Simulation summary

CdI2-type zirconium ditelluride, under uniaxial strain of +2% in the [112̄0] direction by HSE06+D3(BJ) -> theoretical Eg 0.00 eV
ordered GeS₀.₅Se₀.₅ (space group Pmn2₁) by GW (G0W0 from PBE) -> theoretical Eg 1.31 eV [lab value: GeS0.5Se0.5 (alloy, Pnma): band gap = 1.28 eV (optical absorption)]